Calculations on NbIn₄ [Im3̄m, no. 229] with r²SCAN, from the Fermi surface yield a mean plasma energy ħω_p of 2.76 eV.
Calculations on WC-type MoC with PBEsol yield a bulk resistivity at room temperature of 8 micro-ohm cm. In the lab, MoC (hexagonal) shows a resistivity of 50 μΩ cm.
With r²SCAN, we obtain for the (001) surface of NaCaTi2W2Co4GeAs5 [Pm] (no spin) a surface formation energy of 0.9 J m⁻².
Calculations on PbBi2Te4 [R-3m] (temperature: 600, bands: hse06, carriers: holes, doping: 19) with perturbation theory (r²SCAN) yield an ε_∞ used in AMSET of 24.6.
With the Bethe-Salpeter equation (on r²SCAN's bands), we obtain for Mg₅Zn(NO₃)(OH)₇F₄ [P2₁, no. 4] a Bethe-Salpeter binding energy E_b of the first singlet exciton of 3.055 eV, an E(first non-dark singlet) − E(S_1) of 3055 meV and an E(S_1) − E(T_1) of 505.4 meV.
With r²SCAN+D4, we obtain for La₂Al₂TeSe₅ [Amm2, no. 38] a bulk modulus K of 71 GPa.
Calculations on SrPd₂Ge [R3̄m, no. 166] with r²SCAN yield a ρ_ph(300 K) along the best-conducting direction (r2SCAN) of 10.14 micro-ohm cm, a resistivity ratio of the least conductive to the most conductive direction at the r2SCAN level of 10.27, an electrical resistivity due to phonon scattering at 77 K, calculated with Ziman's formula and the r2SCAN functional of 3.01 micro-ohm cm, a temperature coefficient of the phonon-limited resistivity at 300 K in r2SCAN of 0.345 % per K, a τ_Drude (300 K, r2SCAN) of 8.4 fs and a plasma energy ħω_p (r2SCAN) of 6.33 eV.
With r²SCAN, we obtain for the (111) facet of Fe₃Rh [I4/mmm, no. 139] a WF of 4.5 eV.
With r²SCAN, we obtain for MnCo₂ [I4/mmm, no. 139] an atomic volume of 12 Å³/atom.
With r²SCAN, we obtain for HBO₂ [C2, no. 5] a max. k_t² of 14.1 %, a d_33,max of 12.2 pC/N, a highest longitudinal piezoelectric stress constant of 1.21 C m⁻², a largest thin-film transverse piezoelectric coefficient e31,f of 1.92 C m⁻², a maximum longitudinal piezoelectric voltage coefficient of 156.3 mV m/N and a highest thin-film figure of merit for energy harvesting (e31,f²/ε) of 48.1 GPa.
With r²SCAN, we obtain for NaCu₂Ga₈ [I4/mmm, no. 139] a current spin polarization P (majority minus minority) of 0.00 %, an ω_p,min over all directions of 3.90 eV, a largest principal value of the plasma frequency tensor of 6.91 eV, a ρ × λ of 13.8 10⁻¹⁶ Ω m², a (ρλ)_min (best transport axis) of 10.8 10⁻¹⁶ Ω m² and a resistivity–mean free path product along the least favorable axis of 29.8 10⁻¹⁶ Ω m².
Calculations on the (120) facet of HfSnS₃ [P2₁/c, no. 14] with r²SCAN yield a surface formation energy of 0.3 J m⁻².
Calculations on Tl₂V₃O₇ [C2/m, no. 12] with r²SCAN+U yield a highest magnetic moment on any atom of 0.71 μ_B, a spontaneous magnetization of 0.00 T and an energy of the lowest non-ferromagnetic order relative to the ferromagnetic state of -2 meV per magnetic atom.
With HSE06, we obtain for Au₃SbS₃ [R3c, no. 161] a calculated E_g^dir of 2.10 eV.
With r²SCAN, we obtain for DyNiGa4 [Cmcm] (remark: 4f moments left out) a net magnetic moment μ of 0.0 μ_B/atom.
Calculations on RbSbTeO₆ [Imma, no. 74] with G0W0 from r²SCAN (with r²SCAN's spin-orbit coupling added) yield a calculated G0W0+SOC direct band gap of 3.99 eV and a calculated difference between the direct and fundamental band gaps (G0W0+SOC) of 0.39 eV.
Calculations on Th₂NiC₂ [I4/mmm, no. 139] with r²SCAN yield an E_f of -0.5 eV per atom.
With r²SCAN, we obtain for ZrCu [Pm3̄m, no. 221] an rms electron velocity at the Fermi level of 5.24 10⁵ m/s, a plasma frequency along the a axis of 4.60 eV, a b-axis plasma frequency of 4.60 eV and a plasma frequency ω_p along c of 4.60 eV.
Calculations on the (110) surface of Cu3PSe2S2 [Pmn21] with r²SCAN+rVV10 yield a VBM depth below vacuum of 5.0 eV.
With r²SCAN, we obtain for CdGe₂Te₂Br₂ [P3̄m1, no. 164] an E_f of -0.5 eV per atom.
Calculations on the (0001) facet of BaAl₂O₄ [P3̄1m, no. 162] with r²SCAN yield a surface formation energy of 0.9 J m⁻².
Calculations on TaP [I4₁md, no. 109] with r²SCAN yield an E_f of -1.0 eV per atom.
With strained cells' stresses (r²SCAN+rVV10), we obtain for ordered W₀.₇₅Mo₀.₂₅Se₂ [P6̄m2, no. 187] a longitudinal modulus used as AMSET input of 100 GPa.
Calculations on Ti₂O₃ [C2/m, no. 12] with r²SCAN yield an atomic volume of 11 Å³/atom. Measurements on Ti2O3 (R-3c) find a volume of 10.53 Å³/atom (diffraction).